Simulation summary

1. AlGaInAs3 (P3m1), +3% [0001] uniaxial strain: PBEsol computed band gap 0.00 eV
2. α-GeSe (Pnma), -0.5% [010] uniaxial strain: sX-LDA computed band gap 1.09 eV; vs expt.: unstrained GeSe (orthorhombic distorted rocksalt, Pnma): band gap 1.1 eV
3. ordered Ti0.75Zr0.25 (Pmm2): HISS+SOC computed band gap 0.00 eV; vs expt.: Ti0.75Zr0.25 (alloy, α (hcp), P63/mmc): band gap 0 eV (a metal, no gap)
4. Fe6SiGe2 (P-62m): HSE06 computed band gap 0.00 eV
5. LuC8 (P6/mmm): N12-SX computed band gap 0.00 eV
6. RbAg2PS4 (I-42m): PBEsol computed band gap 1.13 eV
7. PdPtAg2 (F222): HSE06 computed band gap 0.00 eV
8. MgMoPt6 (P4/mmm): SOGGA computed band gap 0.00 eV
9. PbTe (P63/mmc), under biaxial strain of -1.2% in the (11-20) plane: WC computed band gap 0.00 eV; vs expt.: unstrained PbTe (rock salt, Fm-3m): band gap 0.19 eV (4 K, earlier experiment)
10. CdScCsF6 (P312): HSE06 computed band gap 7.30 eV
11. MgAg2SiTe4 (I-42m), -2% biaxial strain in the (100) plane: B1WC computed band gap 1.38 eV
12. Zn3Cd2SSe4 (R3m), under biaxial strain of -1.5% in the (11-20) plane: HSE06 computed band gap 1.84 eV
13. Cu2Te2S (C2/m), -3% biaxial strain in the (001) plane: HSE06 computed band gap 0.00 eV
14. Al2InN3 (P3m1), under biaxial strain of +0.75% in the (10-10) plane: AM05 computed band gap 0.95 eV
15. KIrS2 (R3m), -1.5% uniaxial strain along [0001]: PBEsol+SOC computed band gap 1.13 eV
16. AlGa4YP6 (P3m1): r2SCANh computed band gap 1.82 eV
17. Ga2Al2BP5 (R3m), +0.5% biaxial strain in the (10-10) plane: HSE06 computed band gap 1.61 eV
18. SnCsFBr2 (P21/m), under an applied pressure of 3 GPa: HSE06 computed band gap 3.66 eV
19. ZrGe (F-43m): HSE06 computed band gap 0.52 eV; vs expt.: ZrGe (Pnma): band gap 0 eV (metallic, no gap)
20. AlNi2Zr2Sb (I-42d): r2SCAN computed band gap 0.68 eV
21. As2O3 (Fdd2): HISS computed band gap 5.26 eV; vs expt.: As2O3 (phase not stated): band gap 4.0 eV (approximate value)
22. ordered Ga0.5Al0.5S (Pnma): DD-r2SCANH computed band gap 2.21 eV
23. Sc4PAsBi2 (P2/m): HSEsol+SOC computed band gap 0.00 eV
24. SnCsH (Ama2): DD-r2SCANH computed band gap 1.43 eV
25. Ta3N5 (Cmcm): HSE06 computed band gap 2.26 eV
26. PbZr3O8 (P-43m): GW (G₀W₀@LDA) computed band gap 3.69 eV
27. Al2ZnZr (P4/mmm): HSE06 computed band gap 0.00 eV
28. La2InS4Cl (C2/m): WC computed band gap 0.95 eV
29. HfS2Cl2 (P-1): HISS computed band gap 3.09 eV
30. Al2InP2As (Imm2): PBEsol computed band gap 1.13 eV
31. Ga2Au2Se3Te (R3m), at the lattice parameters of Tl2Ga2Se3Te: HISS computed band gap 0.00 eV
32. In2WPO8 (Cmmm): vdW-DF-C09 computed band gap 0.00 eV